RbY(SeO3)2 (Pnma): calculated and measured properties

Volume. Calculations give 17.62 Å³/atom with r2SCAN meta-GGA and 16.75 Å³/atom with r2SCAN+rVV10. Measurements give 17.33 Å³/atom (298 K, diffraction).